Simulation summary

When orthorhombic NbW in No. 67 is calculated with PET-OMAD-S (machine-learned potential) (remark: without LO-TO splitting), the highest Γ-point phonon frequency is 213 cm-1. We ran PET-MAD-S 1.6 (machine-learned potential) on tetragonal K2AgPO4 in No. 121 (remark: without LO-TO splitting) and found that its highest Γ-point phonon frequency is 963 cm-1. We ran MACE-MPA-0 (machine-learned potential) on zircon-type ScVO4 in No. 141 (remark: without LO-TO splitting) and found that its highest Γ-point phonon frequency is 899 cm-1. As measured, it has a highest zone-centre phonon of 914.2 cm⁻¹ (powder, Raman). When cubic Rb3PSe4 in No. 217 is calculated with PBEsol (remark: without LO-TO splitting), the highest Γ-point phonon frequency is 401 cm-1. We ran r2SCAN on monoclinic ZrTi2O6 in No. 8 (remark: without LO-TO splitting) and found that its highest Γ-point phonon frequency is 807 cm-1. When Ta8Pd in I4/mmm (at 3 GPa) is calculated with SevenNet-l3i5 (machine-learned potential) (remark: without LO-TO splitting), the highest Γ-point phonon frequency is 160 cm-1. We ran PBEsol on MgNi2P2 in I4/mmm (remark: without LO-TO splitting) and found that its highest Γ-point phonon frequency is 490 cm-1. When monoclinic Ba2SrCaO4 in No. 10 is calculated with PBEsol (remark: without LO-TO splitting), the highest Γ-point phonon frequency is 429 cm-1. When monoclinic Pd2CoNi in No. 12 is calculated with r2SCAN (remark: without LO-TO splitting), the highest Γ-point phonon frequency is 254 cm-1. We ran PBEsol on orthorhombic LuPd in No. 63 (fixed YPd cell) (remark: without LO-TO splitting) and found that its highest Γ-point phonon frequency is 139 cm-1. We ran SevenNet-0 (machine-learned potential) on monoclinic Si2SnGe in No. 9 (uniaxial [001] strain of -1%) (remark: without LO-TO splitting) and found that its highest Γ-point phonon frequency is 435 cm-1. We ran PBEsol+D3(BJ) on Te in P3121 (+1% uniaxial strain along [0001], other dimensions held) (remark: doubtful: it relaxed to a cell whose proportions differ from the given one's by over 8%; without LO-TO splitting) and found that its highest Γ-point phonon frequency is 123 cm-1. Measurements on unstrained Te (crystalline tellurium (helical chains), P3121) find a highest zone-centre phonon of 144 cm⁻¹ (Raman spectroscopy). We ran HSE06 on Ti5Co in Cmmm (remark: without LO-TO splitting) and found that its highest Γ-point phonon frequency is 272 cm-1. When orthorhombic Li5AgCu4 in No. 65 (uniaxial [100] strain of -1.5%) is calculated with r2SCAN (remark: without LO-TO splitting), the highest Γ-point phonon frequency is 451 cm-1. When orthorhombic Cd2AlPN4 in No. 31 is calculated with PBEsol (remark: without LO-TO splitting), the highest Γ-point phonon frequency is 940 cm-1. We ran PBEsol on monoclinic Mg2NbN3 in No. 15 (remark: without LO-TO splitting) and found that its highest Γ-point phonon frequency is 780 cm-1. We ran r2SCAN on hexagonal NaO in No. 187 (remark: without LO-TO splitting) and found that its highest Γ-point phonon frequency is 776 cm-1. Measurements on NaO (P-62m) find a highest zone-centre phonon of 793 cm⁻¹ (powder, Raman spectroscopy). When Sc4Co in I4/m is calculated with HSE06 (remark: without LO-TO splitting), the highest Γ-point phonon frequency is 233 cm-1. We ran optPBE-vdW on rhombohedral Na4AgCl5 in No. 166 (remark: without LO-TO splitting) and found that its highest Γ-point phonon frequency is 247 cm-1. When rhombohedral NaLi2BiI6 in No. 146 is calculated with WC (remark: without LO-TO splitting), the highest Γ-point phonon frequency is 254 cm-1. We ran HSE06 on cubic AlSb in No. 216 (uniaxial [110] strain of +2%) (remark: without LO-TO splitting) and found that its highest Γ-point phonon frequency is 320 cm-1. Measurements on unstrained AlSb (F-43m) find a highest zone-centre phonon of 319 cm⁻¹ (infrared reststrahlen reflectivity). We ran HSE06+D3 on hexagonal TiClI3 in No. 186 (remark: without LO-TO splitting) and found that its highest Γ-point phonon frequency is 472 cm-1. When rhombohedral CoZrF6 in No. 148 (P = 3 GPa) is calculated with PBEsol (remark: without LO-TO splitting), the highest Γ-point phonon frequency is 616 cm-1. When hexagonal SrMg3Ag2 in No. 191 is calculated with PBEsol (remark: without LO-TO splitting), the highest Γ-point phonon frequency is 333 cm-1. We ran r2SCAN on tetragonal Pt5SnP in No. 123 (remark: without LO-TO splitting) and found that its highest Γ-point phonon frequency is 346 cm-1. When orthorhombic Ta3Ir4Cu in No. 47 is calculated with r2SCAN (remark: without LO-TO splitting), the highest Γ-point phonon frequency is 195 cm-1. When orthorhombic VCu5 in No. 65 is calculated with r2SCAN (remark: not the ground state; without LO-TO splitting), the highest Γ-point phonon frequency is 264 cm-1. When Ca3NbSn2O9 in P-3m1 is calculated with MACE-MPA-0 (machine-learned potential) (remark: without LO-TO splitting), the highest Γ-point phonon frequency is 718 cm-1. We ran PBEsol on rhombohedral Zr2Pt2GeC in No. 160 (remark: without LO-TO splitting) and found that its highest Γ-point phonon frequency is 271 cm-1. When tetragonal GeO2 in No. 141 is calculated with r2SCAN (remark: without LO-TO splitting), the highest Γ-point phonon frequency is 831 cm-1. Measurements on GeO2 (rutile, P42/mnm) find a highest zone-centre phonon of 870 cm⁻¹ (single crystal, nonpolarized backscattering Raman). We ran PBEsol on orthorhombic V5Ni in No. 65 (P = 1.5 GPa) (remark: without LO-TO splitting) and found that its highest Γ-point phonon frequency is 308 cm-1. When CrSi2 in Fddd is calculated with PET-OMat-S (machine-learned potential) (remark: without LO-TO splitting), the highest Γ-point phonon frequency is 489 cm-1. As measured, CrSi2 (P6422) has a highest zone-centre phonon of 456 cm⁻¹ (single crystal, 295 K, circularly polarised Raman).